First-principles data

With SevenNet-0 (machine-learned potential), we obtain for In2GaAl3N6 [Cm] an atomic volume of 12 Å³/atom. With PET-MAD-S 1.6 (machine-learned potential), we obtain for orthorhombic Ta₂NbPO₁₀ [Amm2] an atomic volume of 15 Å³/atom. Calculations on hexagonal Zr₃O (zirconium oxide) [P6₃22] (biaxially strained by +1.5% in the (101̄0) plane, cell otherwise fixed) with DFT-r2SCAN yield a computed energy gap of 0.0 eV. Calculations on Cd6PAs3 [R-3m] with DFT-r2SCAN yield an atomic volume of 25 Å³/atom. With GFN1-xTB (tight binding), we obtain for 3R-MoS2 [R3m] (remark: doubtful: it relaxed to a cell whose proportions differ from the given one's by over 8%) an atomic volume of 18 Å³/atom. Experimentally, it has a volume of 17.61 Å³/atom (diffraction). With revPBE, we obtain for Li2TaNbO6 [R3] a formation energy per atom of -2.6 eV/atom. Calculations on orthorhombic BaInO₂I [Cmcm] with PBE+D4 (remark: doubtful) yield a harmonic average of the effective mass of holes over crystal directions of 1.267 m₀. Calculations on monoclinic BaBiO₃ [C2/m] with DFT-PBE (remark: doubtful: the gap is so narrow that the bands may be crossed or inverted) yield a computed minimum direct band gap of 0.979 eV. Calculations on tetragonal ZnSn₃O₄ (zinc tin oxide) [I4mm] with PBE+U+D3(BJ)-ATM yield a lowest Γ-point phonon frequency excluding acoustic modes (imaginary reported as negative) of 79.55 cm^-1. With DFT-PBE, we obtain for α-Si₃N₄ [P31c] (biaxially strained by -1% in the (0001) plane) a lattice strain perpendicular to the (0001) planes of 0.552 %. Calculations on orthorhombic Ba₂FeVO₆ (barium iron vanadium oxide) [Pmm2] with DFT-HSE06 yield a net magnetic moment μ of 0.5 μB/atom. With GW (G0W0 from PBE), we obtain for Al4AsP3 [P-43m] a computed energy gap of 1.9 eV. Calculations on orthorhombic SnGeO₄ [Cmmm] with GW (G0W0 from PBE) yield a computed energy gap of 2.1 eV. Calculations on rhombohedral HfTiC (hafnium titanium carbide) [R3m] with DFT-PBEsol yield a lattice parameter along the a axis of 3.170 Å, a c-axis length of 14.90 Å, a mass per unit volume of 9.155 g/cc, an average nearest-neighbor distance of 2.159 Å, a distance from carbon to the closest atom in its first coordination shell of 2.109 Å and a maximum distance from C to its first-shell neighbors of 2.261 Å. With DFT-PBEsol, we obtain for 2H-SiC (-1.5% [0001] uniaxial strain, lateral dimensions fixed) an electron band mass of 0.35 m₀. Experimentally, unstrained SiC (α, P63mc) has an electron mass of 0.6 m_e (averaged effective mass). With PET-MAD-S 1.6 (machine-learned potential), we obtain for CaPbAl4S8 [P422] an atomic volume of 23 Å³/atom.